WC gives ScGaB2N4 (Amm2) (+1% uniaxial strain along [010], other dimensions held) a calculated band gap of 1.92 eV.

DFT-PBE gives aluminum niobate (P-4m2, #115) a volume of 10.0 Å³/atom.

SevenNet-l3i5 (machine-learned potential) gives lead-tin yellow type I (P4_2/mbc, #135) a volume of 18.3 Å³/atom.

RPBE+D3 predicts that zinc-blende cadmium sulfide (F-43m, #216) ((111) plane strained biaxially by +3%) has a mean electron mass of 0.13 m_e. As measured, unstrained CdS (P63mc) has an electron mass of 0.2 m_e (at Γ).

DFT-PBEsol gives TaIrV (Pnma) a bulk modulus of 249 GPa.

DFT-r2SCAN predicts that BaBiClMg (P4/nmm, #129) has a calculated band gap of 0.00 eV.

DFT-PBE predicts that CoNiGe2 (Pmc21) (-1% biaxial strain in the (100) plane) has a lattice constant a of 3.476 Å, a lattice constant b of 5.884 Å, a lattice constant c of 5.246 Å, a density of 8.137 g/cm³, a mean distance to the nearest neighbour of 2.339 Å and a shortest distance from Ni to its first shell of neighbours of 2.344 Å.

TPSS predicts that CNV2 (P4/mmm, #123) has a density of states within about 0.2 eV of the Fermi level of 0.658 states/eV per atom and a mean Fermi velocity of 4.529 10⁵ m/s.

PBE+D3(BJ) gives AlB3N4 (Pmm2) a mean electron mass of 0.69 m_e.

DFT-PBE predicts that Al4InN6Sc (Cm, #8) ((001) plane strained biaxially by +3%) has a longest distance from N to its first shell of neighbours of 2.247 Å and a strain normal to the (001) plane of -2.543 %.

PBE+D3(BJ) gives 1T-titanium diselenide a volume of 20.5 Å³/atom. Measurements on it find a volume of 21.60 Å³/atom (diffraction).

DFT-r2SCAN gives ClNaSiSr2 (P4mm, #99) a density of 2.002 g/cm³, a mean distance to the nearest neighbour of 2.989 Å, a lattice constant a of 6.149 Å, a lattice constant c of 5.742 Å and a mean distance from the Cl site to its 4 nearest neighbours of 3.076 Å.